First-principles data

Task: estimate the r2SCAN+D4 result for the (11-20) surface of RbK2Bi (P-6m2) (12.4 Å film).
Answer: surface energy 0.3 J/m²

Q: What does PET-OMat-S (machine-learned potential) give for tetragonal lanthanum hafnium arsenide (La4HfAs5) (I4)?
A: The VRH shear modulus G is 37.91 GPa, the modulus of elasticity (Hill average) is 95.46 GPa, the elastic stiffness coefficient c11 is 154.8 GPa, the elastic stiffness coefficient c12 is 42.00 GPa, the elastic stiffness coefficient c13 is 22.81 GPa and the elastic stiffness coefficient c33 is 118.2 GPa.

Task: estimate the DFT (LDA) result for V_{Te}⁰ (next to 3 Ga and 3 Ge) in trigonal Ga1 Ge1 In1 Te3 (P3m1) (24-atom supercell).
Answer: near-Fermi-level density of states (DOS, window half-width ≈ 0.4 eV) 0.400 states/eV per atom

Q: What does DFT-HSE06 give for H_{i}⁰ in cubic Hf-Fe-Co compound HfFeCo4 (F-43m) (24-atom supercell)?
A: The maximum site-projected spin moment is 3.333 μB.

Task: estimate the DFT-r2SCAN result for P_{Cd} in wurtzite CdTe (1 of 18 replaced) (remark: doubtful: the cell's symmetry or starting geometry may have kept it from a lower structure).
Answer: doped-site bond distance d_avg, averaged over the 4 nearest neighbours 2.836 Å and relative variation of the volume per atom 0.007 %

Q: What does DFT-r2SCAN give for V_{Cr}⁰ (site 1 of 2) in rhombohedral barium strontium chromium oxide (Ba2SrCr2O8) (R3m) (26-atom supercell, elemental reference states)?
A: The E_f is 11.6 eV.

Task: estimate the HLE17 result for Pb_{Ga} (site 2 of 2) in monoclinic Ga2S3 (Cc) (1 of 12 replaced).
Answer: theoretical largest spacing between adjacent energy levels near the Fermi level 1.427 eV and theoretical HOMO-LUMO gap 0.480 eV
When undoped Ga2S3 (α, monoclinic, Cc) is measured, the optical gap is 3.44 eV.

Q: What does EAM (force field) give for rhombohedral Co-Pd-Ni compound Co2PdNi4 (R3m)?
A: The elastic stiffness coefficient c44 is 55.50 GPa, the ν_VRH is 0.331, the longitudinal sound speed in the polycrystalline material is 5.238 km/s, the speed of sound (shear waves, polycrystal) is 2.635 km/s and the Debye temperature derived from elastic moduli is 387.8 K.

Task: estimate the DFT-PBEsol result for Te_{Br} in tetragonal Br1 H2 I1 Sr2 (P4mm) (1 of 4 replaced).
Answer: total magnetization of the cell 0.926 μB and maximum site-projected spin moment 0.435 μB

Q: What does DFT-r2SCAN give for Sn_{As} (site 2 of 2) in rhombohedral As4 In7 Sb3 (R3) (1 of 8 replaced)?
A: The a-axis lattice constant is 11.82 Å, the lattice parameter c is 11.01 Å, the doped-site bond distance d_avg, averaged over the 4 nearest neighbours is 2.773 Å and the relative variation of the volume per atom is 1.508 %.

Task: estimate the PBEsol+D3(BJ) result for orthorhombic lithium antimonide (Li3Sb) (Immm).
Answer: volume per atom 16 Å^3/atom
In experiments on Li3Sb (Fm-3m), the volume is 17.64 Å³/atom (diffraction).

Q: What does DFT-r2SCAN give for LaCrB4 (Cmmm)?
A: The ΔH_f is -0.4 eV per atom.

Task: estimate the DFT-HSE06 result for a (11-20)-oriented surface of trigonal calcium tin telluride (Ca2SnTe3) (P-3m1) (t_film = 4.5 Å).
Answer: theoretical minimum vertical band gap 2.737 eV

Task: estimate the MS2 result for a (0 0 1)-oriented surface of monoclinic ordered PbS0.75Se0.25 (P2_1/m) (t_film = 11.9 Å).
Answer: conduction band minimum below the vacuum level 3.2 eV

Task: estimate the r2SCAN+SOC result for a neutral Sb-on-Ga antisite (site 6 of 6) in Ga3AlN2Sb2 (P1) (32-atom cell).
Answer: near-Fermi-level density of states (DOS, window half-width ≈ 0.4 eV) 0.200 states/eV per atom

Task: estimate the HSE12s result for a (1 1 0)-oriented surface of tetragonal Ca-Y-Rh compound CaY4Rh5 (P4/mmm) (t_film = 4.8 Å).
Answer: near-Fermi-level density of states (DOS, window half-width ≈ 0.2 eV) 0.434 states/eV per atom

Task: estimate the DFT-HSE06 result for Cs2SeCl6 (Fm-3m).
Answer: theoretical largest spacing between adjacent energy levels near the Fermi level 3.393 eV and theoretical HOMO-LUMO gap 3.393 eV

Task: estimate the r2SCAN+rVV10 result for Mg_{Ni}⁰ in monoclinic magnesium nickel fluoride (MgNiF5) (C2/c) (28-atom supercell) (remark: not the ground state).
Answer: total magnetization of the cell 2 μB and maximum site-projected spin moment 0.664 μB

Q: What does PET-MAD-S 1.6 (machine-learned potential) give for Al5PSb4 (Imm2)?
A: The bulk modulus is 55 GPa.

Q: What does DFT-PBEsol give for a (0 0 1)-oriented surface of C54 TiGe2 (t_film = 6.5 Å)?
A: The near-Fermi-level density of states (DOS, window half-width ≈ 0.2 eV) is 1.051 states/eV per atom.

Task: estimate the DFT-PBEsol result for rhombohedral palladium platinum antimonide (PdPt2Sb2) (R-3m).
Answer: ΔH_f -0.4 eV per atom

Task: estimate the HSE06+BSE result for orthorhombic Ca2 F1 H3 (Pmc2_1).
Answer: binding energy E_bind of the lowest momentum-direct exciton 0.821 eV, lowest bright exciton energy 4.371 eV and refractive index at 589 nm including excitonic effects 2.155

Q: What does BLYP give for the (110) surface of NbW2Ge2Si4 (I4mm) (9.2 Å film)?
A: The electron work function is 3.7 eV.

Task: estimate the DFT-HSE06 result for Se_{Sb} in orthorhombic Ba2 Bi1 Hg1 Sb1 (Cmc2_1) (1 of 6 replaced) (remark: doubtful).
Answer: substitution energy -1.5 eV

Task: estimate the DFT-HSE06 result for Ti_{Mo} in trigonal tantalum tungsten molybdenum nitride (TaWMo2N4) (P-3m1) (1 of 8 replaced).
Answer: near-Fermi-level density of states (DOS, window half-width ≈ 0.4 eV) 0.260 states/eV per atom

Q: What does DFT-PBEsol give for BaPbTiSnO6 (Pmmm)?
A: The VRH shear modulus G is 90.81 GPa, the modulus of elasticity (Hill average) is 231.6 GPa, the ν_VRH is 0.275, the longitudinal sound speed in the polycrystalline material is 6.151 km/s, the speed of sound (shear waves, polycrystal) is 3.427 km/s and the Debye temperature derived from elastic moduli is 482.7 K.

Q: What does PBEsol+DMFT give for Fe substituting for Ni (next to 6 Co and 6 Ni) in Co2Pt2Ni3 (R-3m) (16.7% Fe)?
A: The highest long-lived on-site d-electron moment in the paramagnetic (PM) phase is 2.096 μB and the largest instantaneous d-shell magnetic moment is 2.543 μB.

Q: What does DFT-PBEsol give for a neutral Sn-on-In antisite (10-fold site) in Ba2Sr3In5Sn (P-6m2) (33-atom cell, from the pure elements)?
A: The E_f is -0.4 eV.

Task: estimate the PET-OMat-S+D3(BJ) (machine-learned potential) result for monoclinic C1 Fe1 Na3 O7 Si1 (P2_1/m) (remark: not the ground state).
Answer: bulk modulus 75 GPa

Q: What does DFT-HSE06 give for a (1 1 0)-oriented surface of monoclinic Mn-Fe compound Mn3Fe4 (C2/m) (t_film = 3.8 Å) (remark: doubtful: it includes the strain energy of another functional's geometry)?
A: The surface energy is 2.1 J/m².

Q: What does DFT-r2SCAN give for orthorhombic Cu2 Se2 Sn1 Te2 Zn1 (Fmm2)?
A: The volume per atom is 26 Å^3/atom.

Task: estimate the DFT-r2SCAN result for a (0 0 1)-oriented surface of NaCl-type NpSb (t_film = 9.2 Å).
Answer: near-Fermi-level density of states (DOS, window half-width ≈ 0.2 eV) 0.939 states/eV per atom, spin polarization P close to the Fermi level 98.55 % and maximum site-projected spin moment 3.816 μB